Experiment gives GaN (P63mc) a highest zone-centre phonon of 692 cm⁻¹ (300 K, inelastic x-ray scattering). With PET-MAD, harmonic, on a structure that the potential relaxed and DFT didn't, we obtain for wurtzite GaN (remark: without LO-TO splitting) a highest zone-center phonon of 682 cm-1. Measurements on MgBr2 (P-3m1) find a formation enthalpy of -524.2 kJ/mol (powder, 298 K, solution calorimetry). Calculations on MgBr2 in P-3m1 with r2SCAN+D3 yield a formation energy of -1.72 eV/atom.